Calculated properties

With PBE, we obtain for the RuMnO4 (010) surface in Cmmm, no. 65 (12.8 Å thick layer) (remark: doubtful) a largest spin moment on one atom of 3.003 μB.
With PBEsol, we obtain for Ga2AsSb in R3m, no. 160 a volume of 25.6 Å³ per atom.
With PBE, we obtain for As substituting for P in beta-Li3PO4 in Pmn21, no. 31 (1/4 substitution) a lattice constant a of 6.196 Å, a lattice constant b of 5.318 Å, a lattice constant c of 4.931 Å, a mean distance from the doped site to its 4 nearest neighbours of 1.722 Å and a change in volume per atom of 2.282 %.
Calculations on Ga substituting for Cd in MgCdZn2O4 in Amm2, no. 38 (1/4 substitution) with LDA (remark: doubtful: it includes the strain energy of another functional's geometry) yield a substitution energy of -1.75 eV.
Calculations on the (11-20) surface of InGaZnO4 in R3m (6.6 Å film) with LDA yield an electron affinity of 4.97 eV.
With HSE06@PBE, we obtain for the GaAlO3 (11-20) surface in R3c, no. 161 (9.9 Å thick layer) an electron affinity of 4.62 eV.
With LDA, we obtain for neutral antisite S on the Se sublattice in Mg2SSe in P-4m2, no. 115 (32-atom cell, chemical potentials of the pure elements) (remark: doubtful: it includes the strain energy of another functional's geometry) a defect formation energy of -0.50 eV.
Calculations on Pd2GeSi in Pmn21, no. 31 with SevenNet-l3i5 (machine-learned potential) yield a bulk modulus of 136 GPa.
With MACE-MPA-0 (machine-learned potential), we obtain for Na2LiTlTe3 in P4/mmm, no. 123 (remark: doubtful: the cell and its end members may not have kept one structure) an energy of mixing from Li3TlTe3 and Na3TlTe3 in the Pm-3m structure of 6.515 meV/atom.
Calculations on N substituting for O (next to 2 Ge and 1 Si) in GeSiO4 in Cmmm (under -1% of biaxial strain in the (001) plane ({001} on the underlying tetragonal axes), 6.25% N) with PBEsol (remark: doubtful) yield a largest spin moment on one atom of 0.522 μB.
With HSE06@PBE, we obtain for the Mg2CdZnO4 (110) surface in P4mm, no. 99 (4.4 Å thick layer) a theoretical band gap of 2.77 eV.
With PBEsol, we obtain for Y4SO5 in P21212, no. 18 a mean distance from S to its 4 nearest neighbours of 2.717 Å.
Calculations on an isolated sheet of rhombohedral GeSe (N = 2 layers) with rev-vdW-DF2 (remark: doubtful) yield an ionization potential of 5.73 eV. Experimentally, GeSe (orthorhombic (GeS-type, Pnma)) has an ionisation energy of 5.47 eV (photoemission).
Calculations on Na substituting for Ca in fluorite CaF2 (1/8 substitution) with PBE yield a net spin moment of the cell of 0.911 μB and a largest spin moment on one atom of 0.054 μB.
Calculations on C substituting for N (site 3 of 4) in Ta5NbN6 in Pmm2 (1 in 12) with PBEsol yield a substitution energy of 1.91 eV.
Calculations on the PbCdS2 (11-20) surface in R-3m, no. 166 (8.0 Å thick layer) with PBEsol yield a mean distance to the nearest neighbour of 2.567 Å, a distance between the film's outermost nuclei of 6.510 Å and a shortest distance between two atoms of 2.497 Å.
With SevenNet-l3i5 (machine-learned potential), we obtain for the (001) surface of K2MgH2F2 in I4/mmm (6.6 Å film) a surface energy of 0.14 J/m².
Calculations on Bi substituting for Ta in WTaTe4 in P-6m2 (1 in 4) with rev-vdW-DF2 yield a lattice constant a of 3.651 Å, a lattice constant c of 14.16 Å, a mean distance from the doped site to its 6 nearest neighbours of 3.028 Å and a change in volume per atom of 3.961 %.
With PBE, we obtain for the hexagonal InN (11-20) surface (3.6 Å thick layer) a surface energy of 1.05 J/m².
Calculations on a neutral vacant S site (next to 3 Ti) in TiSnS4 in P-3m1, no. 164 (24-site supercell) with PBEsol (remark: doubtful: the moment doesn't fit the electron count, so bands are partly filled on this k-mesh) yield a net spin moment of the cell of 1.879 μB and a largest spin moment on one atom of 0.544 μB.
With r2SCAN+rVV10, we obtain for the Ag2Ni3Sn2 (010) surface in Cm, no. 8 (8.0 Å thick layer) (remark: doubtful: it includes the strain energy of another functional's geometry) a surface energy of 1.36 J/m².
With PBE+rVV10L, we obtain for the Pb2SSe (11-20) surface in R-3m, no. 166 (8.5 Å thick layer) a theoretical smallest direct gap of 1.212 eV. When bulk PbS0.5Se0.5 (alloy, Fm-3m) is measured, the band gap is 0.33 eV (300 K).
Calculations on the CuSn4AuBi4 (100) surface in C2, no. 5 (6.6 Å thick layer) with r2SCAN (remark: doubtful) yield a density of states within about 0.2 eV of the Fermi level of 0.336 states/eV per atom.
With LDA, we obtain for the ZnSnAs2 (11-20) surface in P3m1, no. 156 (8.4 Å thick layer) a surface energy of 0.64 J/m².
With PET-OMAD-S (machine-learned potential), we obtain for ScGe2NbTe8 in Cm a bulk modulus of 29 GPa.
With PBEsol, we obtain for Ruddlesden-Popper Sr2TiO4 in I4/mmm a lattice constant a of 3.879 Å, a lattice constant c of 12.52 Å, a density of 5.061 g/cm³, a mean distance to the nearest neighbour of 2.101 Å and a shortest distance between two atoms of 1.939 Å. Experiment gives it a = 3.879, c = 12.593 Å (tetragonal layered perovskite, powder, from SrCO3 + TiO2, annealed 1100 C, X-ray diffraction) and a density of 4.7 g/cm³.
With r2SCAN+D3(BJ), we obtain for HfZr2S4Se2 in Cm, no. 8 (remark: doubtful) a mean electron mass of 0.60 electron masses.
With PBEsol, we obtain for Pb2SeTe in P-1 (remark: doubtful: it relaxed to a cell whose proportions differ from the given one's by over 8%) a volume of 30.8 Å³ per atom.
With PBEsol, we obtain for Sn substituting for Bi in a sheet of MnBi2Te4 (with 25% tin) (remark: doubtful) a work function of 4.49 eV.
With PBE, we obtain for the MoSiC2 (11-20) surface in R3m, no. 160 (7.8 Å thick layer) a surface energy of 1.82 J/m².
Calculations on the YScInN3 (010) surface in Imm2, no. 44 (4.7 Å thick layer) with LDA yield an ionization potential of 3.95 eV.
With HSE06@PBE, we obtain for an isolated sheet of GaSe (-0.8% in-plane biaxial strain) an ionization potential of 6.24 eV.